Computed values

CdZn5S3Se3 [Cm] by Stillinger-Weber (force field) -> volume 22.2 A^3/atom
NiSe [P4/nmm], sheet, 2 layers by PBE+D3(BJ) -> density of states N(E) averaged over approximately E_F ± 0.2 eV 1.209 states/eV per atom
MgZn3O4 [Pm], neutral Zn-on-Mg antisite, 32-atom cell by HSE06@PBE -> calculated max. energy gap near E_F 3.001 eV, calculated E_gap (HOMO-LUMO) 3.001 eV; vs measured: MgZn3O4 (alloy, P63mc): band gap = 3.83 eV (film, optical absorption)
BaSi (barium monosilicide) [Cmcm, orthorhombic], (100) slab, 7.4-Å-thick slab by optB88-vdW -> workfunction 2.12 eV
ordered Zr0.5Ti0.5Si, thin (100)-oriented layer, about 7 Å thick, orientation given in the ordered crystal's axes, with hafnium in place of the outermost titanium by DFT (PBEsol) -> workfunction 3.63 eV
MgPb (110) surface [P4/mmm, tetragonal], 15.7-Å-thick slab by DFT (PBEsol) -> density of states N(E) averaged over approximately E_F ± 0.2 eV 0.482 states/eV per atom
ordered Cd0.2Hg0.2Zn0.6S (11-20) surface [R3m, rhombohedral], 7.8-Å-thick slab by DFT (PBEsol) -> surface energy σ 0.34 J/m2
hexagonal cadmium telluride (10-10) surface, 4.0-Å-thick slab by HSE06@PBE -> calculated band gap 2.37 eV; vs measured: CdTe (P63mc): band gap = 1.47 eV (film, UV-Vis absorption)
Mg3Sn [P6_3/mmc, hexagonal] by DFT (r2SCAN) -> ΔH_f -0.11 eV per atom
VSSe [P3m1, trigonal], ultrathin sheet, 2-layer slab by DFT-LDA -> density of states N(E) averaged over approximately E_F ± 0.2 eV 0.750 states/eV per atom
Li6PtPb2 [P-62m, hexagonal], antimony at the lead position, site fraction 1/6 by DFT (PBE) -> density of states N(E) averaged over approximately E_F ± 0.4 eV 0.261 states/eV per atom
BiNbS2Se2 [Pm, monoclinic], ultrathin sheet, 2-layer slab by r2SCAN+rVV10 (remark: doubtful) -> electron affinity 5.38 eV
Sn3SSe5, P substituting for Se (site 4 of 5) in a sheet, 1 in 15 by PET-OMat-S (machine-learned potential) -> substitution energy 1.61 eV
NbSSe [R3m, rhombohedral], ultrathin sheet, 3-layer slab by DFT-LDA (remark: doubtful) -> workfunction 5.99 eV
ordered BaZr0.5Ti0.5O3 [Pmm2, orthorhombic], indium at the titanium position, site fraction 1/4 by DFT (PBE) (remark: doubtful: the moment doesn't fit the electron count, so bands are partly filled on this k-mesh) -> net spin magnetic moment per cell 0.885 μB, maximum atom-resolved spin moment 0.101 μB
VCr3Te6 [R-3, rhombohedral] by PET-OMat-S (machine-learned potential) -> volume 24.8 A^3/atom
T2-MgAl2C2 [P-3m1], (10-11) surface, 5.2 Å film by PW91 -> valence band maximum below the vacuum level 3.62 eV
LaB12 (lanthanum dodecaboride) [Fm-3m, cubic] by WC -> density of states N(E) averaged over approximately E_F ± 0.4 eV 0.087 states/eV per atom
3R-calcium disilicide [R-3m, rhombohedral], neutral missing calcium atom, 48-atom supercell at -1.2% (0001) epitaxial strain by DFT (PBEsol) -> average outward displacement of the defect's nearest neighbors 0.006 Å, maximum atomic displacement in the host lattice 0.097 Å
ordered In0.25Ga0.75Te [P3m1, trigonal], neutral interstitial tellurium, 32-atom supercell, elemental reference states by PBE+D3(BJ) -> energy of formation 1.21 eV
ZrN (zirconium nitride) [P6_3/mmc, hexagonal], boron at the nitrogen position, +0.8% biaxial strain in the (0001) plane, 1/18 doping by optB88-vdW (remark: doubtful: it includes the strain energy of another functional's geometry) -> substitution energy 3.28 eV
ZnGeCSe [I212121], neutral Se-on-C antisite, 32-atom cell, from the pure elements by PW91 (remark: doubtful: it includes the strain energy of another functional's geometry) -> energy of formation 0.53 eV
t-hafnium oxide, yttrium at the hafnium position, site fraction 1/8 by DFT (PBEsol) -> a 3.594 Å, lattice parameter c 5.132 Å, average of the 4 shortest interatomic distances from the doping site 2.276 Å, per-atom volume change ΔV/V_0 2.368 %
InGaAsP [P3m1], (11-20) surface, 4.1 Å film by PBE0@PBE -> valence band maximum below the vacuum level 6.34 eV